Q: What does RPBE give for the (010) facet of NbVO5 [#8] (3.7 Å thick film)?
A: The electron affinity is 4.4 eV.

Q: What does DFT (LDA) give for the (110) facet of zincblende GaSb [#216] (12.8 Å thick film)?
A: The electron affinity is 4.3 eV.
Experimentally, the (110) surface of GaSb (F-43m) has an electron affinity of 4.06 eV (single crystal, (110) face, photoelectric threshold minus gap).

Q: What does DFT-PBEsol give for a sheet of ordered AlSe0.5S0.5 [#160] (1 monolayer) (remark: doubtful)?
A: The electron affinity is 4.0 eV.

Task: estimate the DFT-HSE06 result for a sheet of orthorhombic GeS (N = 3 layers).
Answer: electron affinity 3.2 eV
Experiment gives GeS (Pnma) an electron affinity of 4.11 eV (photoemission ionisation energy minus band gap).